DFT results

According to DFT-r2SCAN, NbTi₅C₂N₂ (space group C2, #5) has a D(E) averaged from about 0.2 eV below to about 0.2 eV above EF of 0.581 states/eV per atom.
According to DFT (LDA), WMoSe₄ (space group P6̄m2, #187) ((0001) plane strained biaxially by +1.5%) has a cell volume per atom of 20 Å³/atom.
At the DFT-PBEsol level, RbLiF₂ (space group C2/c, #15) (uniaxial [100] strain of +2%) shows a longest Li bond length in the first coordination shell of 1.879 Å and a ⟨ε⊥⟩ of -0.513 %.
Experimentally, ZrFe6Ge6 (P6/mmm) has an ordered moment of 1.96 μB (for Fe, 2 K, powder neutron diffraction). According to DFT-PBEsol, ZrFe₆Ge₆ (space group P6/mmm, #191) (AFM stacking of FM (0001) layers) has a D(E) averaged from about 0.4 eV below to about 0.4 eV above EF of 0.793 states/eV per atom and a largest atomic spin magnetic moment of 1.931 μB.
At the PBE+D3 level, NaSb (space group P4/mmm, #123) shows a D(E) averaged from about 0.2 eV below to about 0.2 eV above EF of 0.307 states/eV per atom and an average Fermi velocity of 11.74 10⁵ m/s.
At the rev-vdW-DF2 level, WTeO6 (space group Pmmn) (remark: doubtful) shows a D(E) averaged from about 0.4 eV below to about 0.4 eV above EF of 0.181 states/eV per atom.
At the HSE06@PBE level, Mg₃Zn₂Cd₃Te₈ (space group Pm, #6) shows a computed VBM–CBM gap of 1.9 eV.
At the DFT-PBEsol level, Ag₃AsS₃ (space group R3c, #161) (uniaxial [0001] strain of +1.5%) shows a hole effective mass (harmonic mean over directions) of 0.489 m₀, a strain energy of 0.141 meV/atom and a σ_uniaxial (tensile > 0) of 0.155 GPa.
According to PBEsol+D3(BJ), Si₂GeO₆ (space group C222, #21) (at 5 gigapascals) has a cell volume per atom of 14 Å³/atom.
According to WC, ScTaO₄ (space group P4̄m2, #115) (keeping the LuTaO₄ lattice) has a computed direct band gap of 2.937 eV.
At the PBE+D3(BJ) level, TaWSe₄ (space group P6̄m2, #187) ((0001) plane strained biaxially by +1%) shows a cell volume per atom of 21 Å³/atom.
Experimentally, unstrained SiO2 (P213) has a volume of 15.29 Å³/atom (diffraction). At the PET-OMat-S+D3(BJ) (machine-learned potential) level, SiO2 (space group P213) (+1.2% uniaxial strain along [110]) shows a cell volume per atom of 14 Å³/atom.
According to DFT-PBE, CuAu-ordered InGaSb₂ (remark: doubtful: the k-mesh, or the interpolation on it, may be too coarse) has a Voigt–Reuss–Hill shear modulus of 17.72 GPa, a Hill Young's modulus EH of 46.35 GPa, a Poisson's ratio (Voigt–Reuss–Hill average) of 0.308, a Vickers hardness HV from an empirical formula of 2.675 GPa, a polycrystalline longitudinal elastic wave velocity vl of 3.456 km s⁻¹ and an aggregate shear-wave velocity VS of 1.820 km s⁻¹.
According to PBE+D3(BJ), MgSn5O6 (space group P4mm) (+1.5% biaxial strain in the (001) plane) has a cell volume per atom of 18 Å³/atom.
At the revPBE level, LiRhIn₂ (space group Fm3̄m, #225) shows a D(E) averaged from about 0.2 eV below to about 0.2 eV above EF of 0.381 states/eV per atom and an average Fermi velocity of 8.841 10⁵ m/s.
At the DFT (LDA) level, WSeTe (space group P6̄m2, #187) (remark: doubtful: it includes the strain energy of another functional's geometry) shows a formation energy from the elements of -0.3 eV atom⁻¹.
At the PET-OMat-S (machine-learned potential) level, Pd5NiGeSi2 (space group Amm2) shows a formation energy from the elements of -0.6 eV atom⁻¹.
At the rev-vdW-DF2 level, HgF (space group F-43m) shows a D(E) averaged from about 0.2 eV below to about 0.2 eV above EF of 0.422 states/eV per atom, an average Fermi velocity of 5.793 10⁵ m/s and a relative energy E_rel (reference: I4/mmm structure) of 393.4 meV/atom.
According to DFT-PBEsol, cubic perovskite PbMoO₃ has a cell volume per atom of 13 Å³/atom.
Experimentally, AgNO3 (Pbca) has a formation enthalpy of -123.02 kJ/mol (standard enthalpy). According to SevenNet-0 (machine-learned potential), AgNO₃ (space group R3c, #161) has a formation energy from the elements of -0.3 eV atom⁻¹.
According to DFT-PBEsol, Mg₂Pd (space group P6₂22, #180) (keeping the Mg₂Cu lattice) has an avg. NN distance rNN of 2.671 Å and a mean Pd-site bond distance (CN = 10) of 2.684 Å.
According to DFT (LDA), TlGaSeTe (space group P4/mbm, #127) has a cell volume per atom of 27 Å³/atom.
As measured, Sr2CuWO6 (I4/m) has a volume of 12.32 Å³/atom (diffraction). According to DFT-PBE, double perovskite Sr₂CuWO₆ has a cell volume per atom of 13 Å³/atom.
According to optB88-vdW, tetragonal scheelite NaO₄I ((001) plane strained biaxially by +3%) has a strain energy of 6.025 meV/atom and a mean in-plane normal stress in the tension-positive convention of 1.977 GPa.